Calculations on Hf2TiV6Mn3 (Immm) with PET-OMat-S (machine-learned potential) yield a volume of 14.3 Å³/atom. With r2SCAN meta-GGA, we obtain for Ti4VIr3 (I4/mmm) a volume of 14.7 Å³/atom. In the lab, AgAuCl4 (C2/c) shows a volume of 24.88 Å³/atom (diffraction). With r2SCAN+D3(BJ)-ATM+SOC, we obtain for AgAuCl4 (C2/c) a volume of 24.6 Å³/atom. Calculations on Ge5SnS5Te (P3m1) (-1.2% biaxial strain in the (0001) plane) with r2SCAN+rVV10 (remark: doubtful: it relaxed to a cell whose proportions differ from the given one's by over 8%) yield a volume of 24.2 Å³/atom.